DFT results

[a model fitted to full electron-phonon transport (PBEsol, on bands fitted to HSE06's)] beryllium diphosphide in Pna2_1, no. 33, carriers: electrons: maximum n-type power factor = 51 μW/(cm K²)
[Meep, on r2SCAN] Nb2TaO3 in P4/mmm, no. 123: ER of the wire-grid polarizer (WGP) at 365 nm = 22.5 dB, wire-grid transmission for the passed polarisation at 365 nm = 65 %
[DFT-r2SCAN] Rb7Pb7O12B in R3, no. 146: volumetric mass density = 5.80 g/cm^3, formation energy ΔE_cp relative to the most competing phases = 45 meV per atom, cohesive energy = 3.91 eV/atom
[DFT-r2SCAN] In2AgNaS4 in Imma, no. 74: volume per atom = 20.3 Å^3/atom
[DFT-r2SCAN] KIrO2 in P63/mmc: magnetic moment per atom = 0.00 μB per atom
[DFT-r2SCAN] LiGaO2 in P41212: volume per atom = 11.1 Å^3/atom; vs experiment: LiGaO2 (Pna21): volume = 10.75 Å³/atom (diffraction)
[DFT-r2SCAN] PdCoNaO4 in Imma, no. 74: formation energy from the elements = -1.14 eV/atom
[DFT-r2SCAN] Cr2BeS4 in Fd-3m, no. 227: bulk modulus B_0 = 100 GPa